Calculations on a nanosheet of MgSnO2 (under an in-plane biaxial strain of +1%) with HSE06@PBE yield an electron affinity of 2.7 eV.
Calculations on Mo3Fe3AlGe [Pm] (+2.4% biaxial strain in the (010) plane) with PET-OMat-S (machine-learned potential) yield a volume of 14 Å³/atom.
Calculations on CdZnSe2 [P3m1] (+0.5% biaxial strain in the (0001) plane) with WC (remark: without LO-TO splitting) yield a top optical phonon of 212 cm-1.
As measured, Al2GaN3 (alloy, P63mc) has a band gap of 4.87 eV (film, optical transmittance and reflectance). With SCAN, we obtain for Al2GaN3 [P3m1, no. 156] (under biaxial strain of +1% in the (0001) plane) a computed smallest direct gap of 3.332 eV.
With DFT (PBE), we obtain for Ge2InNbO6 [Amm2] a computed band gap of 2.4 eV.
Calculations on Ni4SiGe3 [Pm, no. 6] with DFT (PBEsol) yield a volume of 13 Å³/atom.
With DFT (PBE), we obtain for SnSiC2 [P63mc, no. 186] (applied [1-100]–[0001] shear of +3%) a mean distance to the nearest neighbour of 1.964 Å, a shortest distance from C to its first shell of neighbours of 1.872 Å and a longest distance from C to its first shell of neighbours of 2.213 Å.
Calculations on Na2TaNbO6 [R-3] (-3% uniaxial strain along [0001], other dimensions held) with PET-MAD-S 1.6 (machine-learned potential) yield an energy relative to the unstrained cell of 8.273 meV/atom and a uniaxial stress, positive in tension of -7.529 GPa.
Calculations on YGa2AlN4 [Pm] with HSE06@PBE yield a computed smallest direct gap of 2.840 eV.
With DFT (PBEsol), we obtain for PtPd3Ge2Si2 [Pm, no. 6] a density of states within about 0.2 eV of the Fermi level of 0.259 states/eV per atom.
With DFT (PBEsol), we obtain for NbSF2 [P4/mmm, no. 123] (under biaxial strain of -4.5% in the (001) plane, other dimensions fixed) a mean distance to the nearest neighbour of 2.036 Å, a shortest distance from Nb to its first shell of neighbours of 1.935 Å and a longest distance from Nb to its first shell of neighbours of 1.935 Å.
With PET-OMAD-S (machine-learned potential), we obtain for a nanosheet of WSSe (under an in-plane biaxial strain of -1.2%) a lowest optical phonon at the zone centre (negative if imaginary) of 196.8 cm⁻¹.
With PBE+D3(BJ), we obtain for BiRb6As [P4/mmm, no. 123] (P = 1.5 GPa) a volume of 37 Å³/atom.
With r2SCAN meta-GGA, we obtain for ZnCdS2 [Ima2, no. 46] (under biaxial strain of -3% in the (100) plane) a hole mass (harmonic mean over directions) of 0.436 m_e, an energy relative to the unstrained cell of 14.47 meV/atom and a mean in-plane stress, positive in tension of -3.271 GPa.
Calculations on Ru2NbSr3O9 [Cmmm, no. 65] with DFT (PBE) yield a longest distance from O to its first shell of neighbours of 2.012 Å.
Calculations on Sr2RuO2S2 [I4/mmm] (-1.5% biaxial strain in the (110) plane) with DFT (PBEsol) yield a lattice constant a of 4.011 Å, a lattice constant c of 14.45 Å, a density of 5.324 g/cm³, a mean distance to the nearest neighbour of 2.325 Å, a shortest distance from Ru to its first shell of neighbours of 2.005 Å and a longest distance from Ru to its first shell of neighbours of 2.005 Å.
Calculations on FeMgKF6 [Imma, no. 74] with r2SCAN meta-GGA yield a largest spin moment on one atom of 4.280 μB.
Calculations on AcN [P63mc, no. 186] (under biaxial strain of +1.5% in the (0001) plane) with DFT-LDA yield a volume of 24 Å³/atom.
With PBE+D3(BJ), we obtain for Al2Ga5InSe8 [P3m1, no. 156] (under biaxial strain of -1.5% in the (0001) plane) a strain normal to the (0001) plane of 0.878 %.
With DFT (PBE), we obtain for a nanosheet of V3Se4S2 (cell parameters taken from Sn3Se4S2) a net moment of 0.3 μB/atom.
Calculations on Cu3Au-type InPt3 with PBE+rVV10L yield an energy of formation of -0.4 eV/atom.
Calculations on AlGaN2 [P3m1] with PET-OMAD-S (machine-learned potential) yield an energy of formation of -1.0 eV/atom.
Calculations on InBSeF4 [F-43m, no. 216] with PET-MAD-S 1.6 (machine-learned potential) yield an energy of formation of -2.1 eV/atom.
With DFT (PBE), we obtain for WRe [Cmmm] (+2% biaxial strain in the (100) plane, other dimensions held) (remark: doubtful: differences from other cells or methods may come from unequal k-meshes, smearings or other settings; without LO-TO splitting) a top optical phonon of 177 cm-1.
As measured, GaTe (C2/m) has a formation enthalpy of -78.8 kJ/mol, or -0.40835 eV/atom (298 K, calorimetry). Calculations on rocksalt GaTe [Fm-3m, no. 225] with r²SCAN+D3(BJ) (remark: doubtful: it includes the strain energy of another functional's geometry) yield an energy of formation of -0.2 eV/atom.
Calculations on RbOH [Cmcm] (+2% biaxial strain in the (001) plane, other dimensions held) with DFT (PBE) yield an energy relative to the unstrained cell of 0.673 meV/atom and a mean in-plane stress, positive in tension of 0.497 GPa.
Calculations on tetragonal BaTiO3 [P4mm] (+1.6% biaxial strain in the (100) plane) with HSEsol (remark: doubtful: it includes the strain energy of another functional's geometry) yield an energy relative to the unstrained cell of 5.075 meV/atom.
Measurements on CuAl0.5Ga0.5O2 (alloy, R-3m) find a band gap of 2.84 eV (optical absorption). Calculations on GaAlCu2O4 [P-3m1, no. 164] with HSE06 hybrid DFT yield a computed band gap of 2.9 eV.
With GFN1-xTB (tight binding), we obtain for GeSi2N4 [P21/m, no. 11] (uniaxial strain ε = +2.4% along [001]) a computed band gap of 3.4 eV.
With DFT (PBEsol), we obtain for Ge3STe2 [I4/mmm, no. 139] a computed band gap of 0.0 eV.
With DFT (PBEsol), we obtain for Al2In2P3Sb [Cmm2, no. 35] (ordered, space group P2) an energy relative to the Cmm2 order of 0.000 meV/atom.
With MACE-MPA-0 (machine-learned potential), we obtain for Ge2ZrTiO6 [Amm2, no. 38] a volume of 14 Å³/atom.